Pd-Ni compound PdNi4 (space group I4/mmm, #139), (100) slab, 8.9-Å-thick slab by HSE06 → computed bandgap 0.0 eV
tantalum nickel germanide Ta2NiGe (space group P2_1/m, #11), (010) slab, 7.2-Å-thick slab by r2SCAN → computed bandgap 0.0 eV
W-Cr compound W4Cr9 (space group R-3m, #166) by PBEsol → computed bandgap 0.0 eV
VCo3, (0001) film, about 14 Å thick, with Ru for the outermost Co by HSE06 → computed bandgap 0.0 eV
Y-Cu-Ga compound YCu2Ga2 (space group P4/nmm, #129), (100) slab, 6.1-Å-thick slab by r²SCAN+SOC → computed bandgap 0.0 eV
Cs2NaVO4 (space group P21/m), (010) surface, 15.3 Å film by HSE06 → computed bandgap 4.9 eV
Al1 As3 B1 Ga1(100) surface (space group Imm2, #44), 9.4-Å-thick slab by HISS → computed bandgap 0.8 eV
Al3 As2 In1 Sb2 (space group P3m1, #156) by HSE03 → computed bandgap 0.3 eV
Cu-In compound Cu3In (space group Immm, #71) by HSE06 → computed bandgap 0.0 eV
Co-Pt compound Co5Pt2 (space group C2/m, #12), (001) slab, 17.1-Å-thick slab by r2SCAN → computed bandgap 0.0 eV
barium gold germanide BaAuGe, (11-20)-oriented slab, ~9 Å thick, indexed on the ordered crystal's axes by HSE06 → computed bandgap 0.0 eV
AcCuF6 (space group R-3m) by HSE12 → computed bandgap 4.2 eV
zirconium tungsten chromium nitride ZrW2Cr3N6 (space group P312, #149) by HSE06 (remark: doubtful) → computed bandgap 0.0 eV
Au-Cu-In compound AuCuIn4 (space group P4/mmm, #123), (101) slab, 11.1-Å-thick slab by WC → computed bandgap 0.0 eV
half-Heusler VRuSb(110) surface, 10.6-Å-thick slab by HISS → computed bandgap 0.7 eV
calcium hafnate(0001) surface (space group R-3, #148), 10.1-Å-thick slab by HSE06 → computed bandgap 4.5 eV
Ca4Co4SiGeN2 (space group C2/m) by r2SCAN → computed bandgap 0.0 eV
Nb-Ir-Pt compound Nb3IrPt2 (space group P4/mmm, #123), (110) slab, 4.0-Å-thick slab by vdW-DF-C09 → computed bandgap 0.0 eV
iridium antimonide IrSb2 (space group P2_1/c, #14), (001) slab, 12.2-Å-thick slab by r2SCAN → computed bandgap 0.0 eV; vs experiment: bulk IrSb2 (P21/c): band gap = 0.98 eV (polycrystal, from high-temperature transport measurements)
Ti-Zn-Bi compound TiZnBi, (001)-oriented slab, ~14 Å slab cut parallel to {001} of the tetragonal parent structure, with Sn occupying the outermost Bi sites by HSE03+SOC → computed bandgap 0.0 eV
Ti-Ga compound Ti2Ga5 (space group P4/mbm, #127) by PBEsol+DMFT → computed bandgap 0.0 eV
Na2MgSnSe4 (space group I-4), (100) surface, 17.2 Å film by mTASK → computed bandgap 2.7 eV
Sc-Pt compound ScPt, (110)-oriented slab, thickness ~14 Å, Ni replacing the outermost Pt atoms by r2SCAN → computed bandgap 0.0 eV
CaCoF4 (space group I41/a), (101) surface, 9.4 Å film by HSE06 → computed bandgap 5.2 eV